Simulation summary

GGA-PBE run on defect chalcopyrite CdIn2Te4 [I-4] finished: density = 5.488 g/cm³, mean distance to the nearest neighbour = 2.843 Å, lattice constant a = 6.384 Å, lattice constant c = 12.66 Å, mean distance from the In site to its 4 nearest neighbours = 2.842 Å; vs experiment: density 5.9 g/cm³ (defect chalcopyrite), a = 6.205, c = 12.4 Å (thiogallate)
DFT-LDA run on NbMnCoAl [F-43m, #216] (remark: without LO-TO splitting) finished: highest zone-center phonon frequency = 342 cm-1
SevenNet-0 (machine-learned potential) run on LaYAl2O6 [R32, #155], -1% isotropic strain within the (0001) plane finished: energy relative to the unstrained cell = 2.737 meV/atom, mean in-plane stress, positive in tension = -4.091 GPa
PBE+D3(BJ) run on CdI2-type MgI2 [P-3m1], -1% biaxial strain in the (0001) plane finished: volume = 33.0 Å³/atom; vs experiment: unstrained MgI2 (P-3m1): volume 34.18 Å³/atom (150 K, diffraction)
LAK run on Fe3Pd [Cmmm, #65], P = 3 GPa finished: density of states within about 0.2 eV of the Fermi level = 0.600 states/eV per atom, mean Fermi velocity = 4.750 10⁵ m/s, spin polarisation near the Fermi level = -60.33 %, largest spin moment on one atom = 3.025 μB
GGA-PBE run on LiAgF2 [R-3m, #166], uniaxial [1-100] strain of -3% finished: mean transverse strain = 0.721 %
GGA-PBEsol run on BaSrPb2O6 [Fm-3m], on the lattice of BaSrTi2O6 finished: shear modulus (Hill average) = 113.7 GPa, Young's modulus (Hill average) = 306.1 GPa, elastic constant C11 = 608.0 GPa, elastic constant C12 = 194.2 GPa, elastic constant C44 = 74.35 GPa, Poisson's ratio (Hill average) = 0.346
mBJ run on CsLiZnF4 [P4/mmm, #123], P = 8 GPa finished: hole mass (harmonic mean over directions) = 1.671 m_e
rSCAN run on Si-I finished: shear modulus (Hill average) = 69.72 GPa, Young's modulus (Hill average) = 168.8 GPa, elastic constant C11 = 169.1 GPa, elastic constant C12 = 61.30 GPa, elastic constant C44 = 82.81 GPa; vs experiment: shear modulus 66.2 GPa, Young's modulus 160 GPa (roughly), C11 165.6 GPa (298 K), C12 63.5 GPa (single crystal, fitted to measured unstressed surface wave velocities, acoustic microscopy SAW velocities), C44 80 GPa (cubic)
r²SCAN run on Pb4C3Ge [P-4m2, #115], +1% isotropic strain within the (001) plane finished: volume = 22.0 Å³/atom
rev-vdW-DF2 run on ε-MoO3 finished: volume = 12.8 Å³/atom; vs experiment: MoO3 (Pnma): volume 12.68 Å³/atom (diffraction)
AM05 run on CuPt [P4/mmm], at 6 GPa finished: mean Fermi velocity = 4.053 10⁵ m/s